Simulation summary

1. VO₂(R), (100) slab, slab thickness = 9.1 Å: DFT-LDA E_vac − EF 6.00 eV [expt.: VO2 (P21/c): work function = 4.81 eV]
2. CoAg₂Cu (space group P4mm, no. 99), (110) slab, slab thickness = 7.7 Å: DFT-LDA E_vac − EF 4.77 eV
3. Li5Mg (space group P-62m), (10-10) surface, 13.7 Å film: RPBE E_vac − EF 2.30 eV
4. MnFe (space group P4/mmm, no. 123), (110) slab, slab thickness = 6.9 Å: DFT (PBEsol) (remark: doubtful) E_vac − EF 4.86 eV
5. Fe2RhCo (space group P4/mmm), (110) surface, 8.2 Å film: PW91 E_vac − EF 4.57 eV
6. graphite (C) (space group P63/mmc), sheet, 4 layers: r2SCAN meta-GGA (remark: doubtful) E_vac − EF 4.39 eV [expt.: C (graphene, P63/mmc): work function = 4.6 eV (monolayer)]
7. CrNb₂CN₂ (space group Imm2, no. 44), (010) slab, slab thickness = 6.5 Å: r2SCAN meta-GGA E_vac − EF 3.41 eV
8. rock-salt HfN, (001) slab, slab thickness = 18.2 Å: RPBE E_vac − EF 1.82 eV [expt.: HfN (Fm-3m): work function = 3.7 eV]
9. CoNiSi₄ (space group C2/m, no. 12), (100) slab, slab thickness = 12.3 Å: DFT (PBEsol) E_vac − EF 4.93 eV
10. HfTa₄C₅ (space group C2/m, no. 12), (100) slab, slab thickness = 4.6 Å: DFT (PBEsol) E_vac − EF 4.52 eV
11. HfMoN₂ (space group P-6m2, no. 187), (11-20) slab, slab thickness = 6.0 Å: DFT (PBE) E_vac − EF 3.88 eV
12. TiTaSi₄ (space group F222, no. 22), (110) slab, slab thickness = 8.3 Å: DFT (PBE) E_vac − EF 4.21 eV
13. WMo (space group Cmmm), (100) surface, 9.4 Å film: DFT (PBEsol) E_vac − EF 4.13 eV
14. rammelsbergite (NiAs₂), (010) slab, slab thickness = 14.4 Å: DFT (PBE) E_vac − EF 4.67 eV
15. TiGeSi (space group Fdd2), (100) surface, 6.1 Å film: DFT (PBEsol) E_vac − EF 4.08 eV
16. theta-TaN (space group P-6m2, no. 187), (11-20) slab, slab thickness = 7.3 Å: r2SCAN meta-GGA E_vac − EF 4.57 eV [expt.: TaN (phase not stated): work function = 4.3 eV (film, approximate, gate metal)]